DFT results

r2SCAN+U predicts that NiMn4O8 [C2/m] has a calculated band gap of 1.5 eV.

r2SCAN gives TiMoSi2 [Pbam] a calculated band gap of 0.0 eV.

r2SCAN gives W4Fe2Ge [I4/mmm] a calculated band gap of 0.0 eV.

HSE06 predicts that Be15SiB2C6 [Pmmn] has a calculated band gap of 0.7 eV.

HSE06 predicts that BiPaO4 [I41/amd] has a calculated band gap of 3.5 eV.

In experiments on Be3N2 (Ia-3), the band gap is 3.8 eV (film, ellipsometry). r2SCAN gives Be3N2 [Ia-3] a calculated band gap of 4.0 eV.

HSE06 predicts that Zn3CoO4 [P3m1] has a calculated band gap of 2.0 eV.

HSE06 predicts that Cs9SrW5TcO24 [P1] has a calculated band gap of 4.1 eV.

r2SCAN gives NiCuSi2 [Pmmn] a calculated band gap of 0.0 eV.

r2SCAN gives Pt2WO5 [R-3m] a calculated band gap of 0.0 eV.

HSE06 gives BiScIrO6 [R3] a calculated band gap of 1.0 eV.

GW (G0W0 from r2SCAN) predicts that Al3OF7 [Pmn21] has a calculated band gap of 10.7 eV.

r2SCAN gives half-Heusler HfPtGe a calculated band gap of 1.3 eV.

DD-r2SCANH with spin-orbit coupling gives Rb2PdSe2 [Immm] a calculated band gap of 2.2 eV.

r2SCAN predicts that Ca3Ti2VN6 [P21/m] (spin polarisation off) has a calculated band gap of 0.0 eV.

r2SCAN predicts that Ba2(AsO4)F [Pbcm] has a calculated band gap of 5.0 eV.